First-principles data

PbSiGe2 in C2/m, +3% uniaxial strain along [010], other dimensions held
functional: AM05
calculated band gap: 0.00 eV

Ga4BAs5 in I-4
functional: HISS
calculated band gap: 2.13 eV

ordered TiPtGe0.5Si0.5 in P-4m2
functional: HSE
calculated band gap: 1.68 eV

wakefieldite (yttrium orthovanadate)
functional: DD-r2SCANH
calculated band gap: 5.57 eV
lab value: optical gap 4.0 eV (approximate absorption edge)

In3Ga4As7 in R3m
functional: vdW-DF-C09
calculated band gap: 0.00 eV

Mg2Si2GeO8 in C2
functional: AM05
calculated band gap: 4.12 eV

Cu5AuIn2 in I4/mmm
functional: optB88-vdW
calculated band gap: 0.00 eV

LaNi2As2 in I4/mmm, +1.5% biaxial strain in the (001) plane
functional: DFT-LDA
calculated band gap: 0.00 eV

MgPtPd2 in P4/mmm, +2% biaxial strain in the (001) plane
functional: r²SCAN
calculated band gap: 0.00 eV

indium monotelluride (InTe) in R3m
functional: r2SCANh
calculated band gap: 1.11 eV
lab value: InTe (tetragonal TlSe-type, I4/mcm): band gap 0.4 eV (77 K, scanning tunnelling spectroscopy)

YRu2P2 in I4/mmm, +3.38% shear strain between [100] and [001]
functional: HSEsol
calculated band gap: 0.00 eV

CsZnTlF4 in I4mm, +3% uniaxial strain along [001]
functional: HISS+SOC
calculated band gap: 5.70 eV

Sc2AlN3 in I4/mmm
functional: DFT-LDA
calculated band gap: 0.17 eV

CsHgInI6 in P312
functional: HSE12
calculated band gap: 2.86 eV

Ni2GeO6 in C2/m
functional: LDA+U
calculated band gap: 1.33 eV

Zn3Si in Cmmm, on the lattice of Cu3Si
functional: HSE
calculated band gap: 0.00 eV

ordered Mg0.5Zn0.5Hf1.5Zr0.5 in I4/mmm
functional: HSEsol
calculated band gap: 0.00 eV

copper(I) tetracyanoborate (CuBC4N4) in P-43m
functional: HSE
calculated band gap: 4.81 eV

Cs2Cd2SSe2 in C2/m, on the lattice of Rb2Cd2SSe2
functional: RS-DDH
calculated band gap: 2.97 eV

LuSi2TaO8 in I-4
functional: HSE
calculated band gap: 5.07 eV

ordered TiPtGe0.75Si0.25 in Pmm2
functional: GGA-PBEsol
calculated band gap: 0.88 eV

RbPbSbCl6 in P312, at 0.5 GPa
functional: PBEsol+D3
calculated band gap: 2.87 eV

scheelite-type silver pertechnetate in I4_1/a
functional: SCAN
calculated band gap: 1.52 eV

NbIrSi in F-43m
functional: PBE0+SOC
calculated band gap: 1.79 eV